crystal  space group  system  observed  method  remark  result
tetragonal gallium tin antimonide GaSn2Sb  No. 122  (110) surface, 9.0 Å thick film  -  MS-B86bl  doubtful  density of states within about 0.2 eV of the Fermi energy 0.172 states/eV per atom
TlSe-type InGaSe2  No. 140  -  a = 8.051, c = 6.317 Å (X-ray diffraction)  r2SCAN meta-GGA  -  cell length a 8.232 Å; unit cell dimension c 6.099 Å